compound	space group	system	theory	result	experiment
lithium niobite (LiNbO2)	-	-1.5% [1-100] uniaxial strain	PET-OMAD-S (machine-learned potential)	mean atomic volume 9.3 Å³/atom	unstrained LiNbO2 (P63/mmc): volume 9.66 Å³/atom (diffraction)
Hg2Zn3S5	R3m, #160	-	Stillinger-Weber (force field)	incompressibility 87 GPa	-
Bi3SbS2Te4	R3m, #160	(0001)-plane biaxial strain: -3.6%	rev-vdW-DF2	mean atomic volume 30.0 Å³/atom	-
Sc3Rh2Pt	P4/mmm, #123	(001)-plane biaxial strain: -1%	PET-OMAD-S (machine-learned potential)	strain energy 0.879 meV/atom; average in-plane normal stress (+ tensile, − compressive) -0.885 GPa	-